[DFT-r2SCAN] wolframite-type MgWO4 (P2/c), +1.12% shear strain between [100] and [010]: lowest optical phonon frequency at Γ (imaginary shown as negative) = 97.93 1/cm, one-third of the trace of the high-frequency dielectric tensor = 4.100, long-wavelength index of refraction (isotropic average) = 2.025 [experiment: unstrained MgWO4 (P2/c): refractive index = 2.0478 (at 633 nm, middle principal value, prism coupler)]